Simulation summary

ThCr2Si2-type BaRh2As2 [I4/mmm]; hybrid DFT (HSE06); formation energy from the elements -1.01 eV atom⁻¹
Sr2STe [R-3m]; DFT-PBEsol; cell volume per atom 31.0 Å3/atom
trigonal Sn3Be3Se4Te2 [P3m1]; r2SCANh; cell volume per atom 29.2 Å3/atom
La2BiO2 [I4/mmm]; hybrid DFT (HSE06); density of states within about 0.2 eV of the Fermi energy 0.126 states/eV per atom
stannite Cu2ZnSnS4, +1.5% axial strain in the [100] direction; DFT-PBEsol; cell volume per atom 19.5 Å3/atom; vs experiment: unstrained Cu2ZnSnS4 (I-4): volume = 20.02 Å³/atom (293 K, diffraction)
orthorhombic TiRh5 [Cmmm]; RPA@r2SCAN; formation energy from the elements -0.39 eV atom⁻¹
rhombohedral Hg5SSeTe3 [R3m], +1% axial strain in the [0001] direction; SOGGA; strain-induced change in total energy 0.545 meV/atom; uniaxial stress (+ tensile, − compressive) 0.574 GPa
tetragonal Ta2Pb [I4/mmm], under biaxial strain of -3.6% in the (110) plane; DFT-PBEsol; wavenumber of the lowest-lying optical phonon at the Brillouin zone centre (negative if imaginary) 114.8 cm-1